Calculated properties

According to HISS, IrCrTa2 (P4/mmm) has a lowest ω_opt(Γ) (< 0 if imaginary) of 115.7 cm-1.

According to r2SCAN meta-GGA, AlSiP (P3m1) ((0001) plane strained biaxially by -1.5%) (remark: without LO-TO splitting) has a highest phonon wavenumber at q = 0 (without LO–TO splitting) of 516 cm-1.

At the HISS level, Sc2PBi (P63/mmc) (under 2 GPa) (remark: without LO-TO splitting) shows a highest phonon wavenumber at q = 0 (without LO–TO splitting) of 312 cm-1.

According to DD-RSH-CAM+SOC, Sr3CaTe4 (Cmmm) has a calculated E_g of 2.5 eV.

According to PBEsol+SOC, AlB2-type HfB2 (P6/mmm) has an enthalpy of formation of -1.1 eV/atom. In experiments on HfB2 (P6/mmm), the formation enthalpy is -336.6 kJ/mol, or -1.163 eV/atom (hexagonal, 298 K).

According to r2SCAN meta-GGA, ordered AlAs0.2Sb0.8 (R3m) (under 2 GPa) has a unit-cell parameter a of 4.257 Å, a c of 52.18 Å, a ρ of 4.239 g/cm3, a ⟨d_NN⟩ of 2.582 Å, a shortest bond length from As to its first coordination sphere of 2.447 Å and a longest As–neighbour distance in the first coordination sphere of 2.552 Å.

According to revTPSS, Na2ScSbS4 (P2/m) (remark: doubtful) has a reciprocal of the direction-averaged inverse hole effective mass of 0.412 mₑ.

At the r2SCAN meta-GGA level, Al3Ni5 (Cmmm) shows an enthalpy of formation of -0.5 eV/atom.

According to DFT-LDA, Ga2IrLi (Fm-3m) has a volume per atom of 13 Å³/atom. Measurements on it find a volume of 13.53 Å³/atom (diffraction).

At the r2SCAN+SOC level, PtFeP (P4/nmm) shows a calculated E_g of 0.0 eV.

According to MACE-MPA-0+D3(BJ) (machine-learned potential), ZrNI (P4/nmm) (remark: without LO-TO splitting) has a highest phonon wavenumber at q = 0 (without LO–TO splitting) of 660 cm-1.

At the r2SCAN meta-GGA level, CaRaBaSeO6 (F-43m) (remark: without LO-TO splitting) shows a highest phonon wavenumber at q = 0 (without LO–TO splitting) of 692 cm-1.

At the Hartree-Fock level, Sn2FeLiO6 (R3) (remark: not the ground state) shows a lowest ω_opt(Γ) (< 0 if imaginary) of 165.1 cm-1.

According to GFN1-xTB (tight binding), CoSi (Pnma) (remark: doubtful: it relaxed to a cell whose proportions differ from the given one's by over 8%) has a volume per atom of 13 Å³/atom.

At the r2SCAN meta-GGA level, Mg2FeH6 (Fm-3m) shows an enthalpy of formation of -0.3 eV/atom. As measured, Mg2FeH6 (Fm-3m) has a formation enthalpy of -247.2 kJ/mol, or -0.2847 eV/atom.

According to r2SCAN+rVV10, SrI2 (R-3m) has an enthalpy of formation of -2.2 eV/atom. Experiment gives SrI2 (Pbca) a formation enthalpy of -570 kJ/mol (298 K).